formula; space group; case; method; remark; result; measured
ordered Mg0.5Cd0.5S0.5Se0.5; P3m1, No. 156; -1% biaxial strain in the (0001) plane; DD-PBE0; -; calculated energy gap 2.54 eV; -
HfTaGa; Ima2, No. 46; -; MACE-MPA-0 (machine-learned potential); -; formation energy from the elements -0.31 eV per atom; -
Fr2AgBiBr3Cl3; Fmm2, No. 42; -; r²SCAN; -; formation energy from the elements -1.48 eV per atom; -
NbSn3S2Se6; P3m1; -; r²SCAN+D3(BJ); -; formation energy from the elements -0.37 eV per atom; -
C2H3AgClN; P21/m, No. 11; at 3 GPa; PET-OMat-S+D3(BJ) (machine-learned potential); without LO-TO splitting; highest Γ-point phonon frequency 3064 cm⁻¹; -
V3PdN; Pm-3m, No. 221; -; PET-OMAD-S (machine-learned potential); -; incompressibility 232 GPa; -
K2YO6I; Fm-3m, No. 225; +2% biaxial strain in the (001) plane; rVV10; without LO-TO splitting; highest Γ-point phonon frequency 718 cm⁻¹; -
CaNbO3; R3c; -; HSE12; -; calculated energy gap 0.00 eV; -
In4NPAs2; P3m1, No. 156; +3% biaxial strain in the (10-10) plane; PBEsol; -; softest optical mode frequency at q = 0 (negative if unstable) 34.08 cm⁻¹; -
lithium niobite; P63/mmc, No. 194; +3% uniaxial strain along [11-20]; MN12-SX; -; calculated energy gap 2.20 eV; -
Ba2CdH6; Fm-3m, No. 225; on the lattice of Ba2MgH6; PBEsol; -; static relative permittivity 19.1; -
BaMn2P2; P-3m1; -; PBEsol; -; "crystallographic density Dx 5.566 g/cc; nearest-neighbor distance averaged over all atoms 2.420 angstrom; lattice constant a 3.761 angstrom; unit cell dimension c 7.531 angstrom; ⟨dNN⟩ (Ba site, 6-fold coordination) 3.171 angstrom"; -
NbNi2In; P4/mmm, No. 123; -; PBEsol; -; "orientation-averaged ρλ product 11.69 10⁻¹⁶ Ω m²; ρλ figure of merit for basal-plane transport 12.33 10⁻¹⁶ Ω m²; ρλ product along [001] 10.58 10⁻¹⁶ Ω m²; isotropic Poisson ratio (VRH) 0.375"; -
cristobalite-like boron phosphate; -; -; r²SCAN; -; calculated energy gap 8.28 eV; -
TiPtSTe3; Pm, No. 6; -; HSE06+D3(BJ); -; volume per atom 22.7 Å^3/atom; -
BaB2PbO6; R-3; +3% biaxial strain in the (10-10) plane; PBEsol; without LO-TO splitting; highest Γ-point phonon frequency 1188 cm⁻¹; -
3R-gallium(II) selenide; -; +2% uniaxial strain along [1-100], other dimensions held; HSE06+D3; -; calculated energy gap 1.68 eV; unstrained GaSe (R3m): band gap = 2.0 eV
Al2Te5; I4/m, No. 87; -; r²SCAN; -; "crystallographic density Dx 4.941 g/cc; nearest-neighbor distance averaged over all atoms 2.705 angstrom; lattice constant a 8.203 angstrom; unit cell dimension c 6.912 angstrom; average distance between Al and its 4 nearest neighbours 2.648 angstrom"; -
Pb2TeBr2; R-3m; -; LDA; without LO-TO splitting; highest Γ-point phonon frequency 136 cm⁻¹; -
MgCoGa; I4mm; on the lattice of MgRuGa; SevenNet-0 (machine-learned potential); without LO-TO splitting; highest Γ-point phonon frequency 287 cm⁻¹; -
CuPN2; I-42d, No. 122; -1.2% uniaxial strain along [001]; PBEsol; -; calculated Eg (direct) 1.976 eV; -
MgSnBr6; R-3; +3% biaxial strain in the (0001) plane; LDA; -; "energy relative to the unstrained structure 5.664 meV/atom; ⟨σ∥⟩ (tension positive) 1.098 GPa"; -
PdSiTe; F-43m; -; AM05; -; "elastic modulus C44 10.47 GPa; isotropic Poisson ratio (VRH) 0.430; vL (polycrystal) 4.212 km/s; speed of sound (shear waves, polycrystal) 1.480 km/s; Debye temperature derived from elastic moduli 181.5 K"; -
Nb5Pt; Cmmm, No. 65; -; PET-OMat-S (machine-learned potential); -; softest optical mode frequency at q = 0 (negative if unstable) 91.61 cm⁻¹; -
cubic potassium tantalum oxide; -; +1.5% biaxial strain in the (110) plane; r²SCAN; -; "crystallographic density Dx 6.837 g/cc; nearest-neighbor distance averaged over all atoms 2.167 angstrom; smallest first-neighbour distance of tantalum 2.003 angstrom; longest center-to-vertex distance in the Ta coordination polyhedron 2.028 angstrom; strain along the (110) plane normal -0.966 %"; unstrained KTaO3 (perovskite type, Pm-3m): density = 7.013 g/cm³ (X-ray cell volume)
LaYV2O8; I-4m2, No. 119; at 12 GPa; HSE06; -; calculated energy gap 4.62 eV; -
Mg2Si2P3As; C2; -; PET-OMat-S (machine-learned potential); -; formation energy from the elements -0.40 eV per atom; -
Hf2CSb; R-3m, No. 166; on the lattice of Ti2CSb; r²SCAN; -; "nearest-neighbor distance averaged over all atoms 2.372 angstrom; ⟨dNN⟩ (Hf site, 3-fold coordination) 2.206 angstrom"; -
CoPt3O6; Cmmm, No. 65; at 8 GPa; r²SCANh; not the ground state; maximum site-projected spin moment 2.706 μ_B; -
CdMg2S3; I-4m2, No. 119; -; SCAN; -; calculated energy gap 3.00 eV; -
ordered AgGa0.5In0.5O2; P-3m1, No. 164; -; HSE06; -; calculated Eg (direct) 2.744 eV; -
Na2Be2SbAs; P-6m2; 1 + 1 superlattice; r²SCAN; -; static relative permittivity 12.1; -